Q: What does HSE06, with r2SCAN's spin-orbit correction give for Ba3In2O6 (space group I4/mmm, #139)?
A: The calculated cell absorber Eg is 2.10 eV.
Experiment gives it a band gap of 2.8 eV (tetragonal, powder).

Q: What does HSE06, with r2SCAN's spin-orbit correction give for Bi3In2Se7I (space group Pnma, #62)?
A: The calculated cell absorber Eg is 1.41 eV.

Q: What does HSE06, without spin-orbit coupling give for BeZnSi2P4 (space group I-4, #82)?
A: The calculated cell absorber Eg is 1.95 eV.

Q: What does G₀W₀@r2SCAN, with r2SCAN's spin-orbit correction give for Ag2BeSiTe4 (space group I-4, #82) (light: lamp, lifetime: 1, gap: G0W0, bands: semilocal)?
A: The calculated cell absorber Eg is 1.74 eV.

Q: What does G₀W₀@r2SCAN, with r2SCAN's spin-orbit correction give for Bi2CdO5 (space group Pbca) (light: 638, lifetime: 1, gap: G0W0, bands: semilocal)?
A: The calculated cell absorber Eg is 1.69 eV.

Task: estimate the G₀W₀@r2SCAN, without spin-orbit coupling result for Er3GaS6 (space group Cmc21, #36) (light: 450, lifetime: 1, gap: G0W0, bands: semilocal) (remark: 4f levels left out).
Answer: calculated cell absorber Eg 3.63 eV
In experiments on it, the band gap is 3.08 eV (powder, optical absorption edge).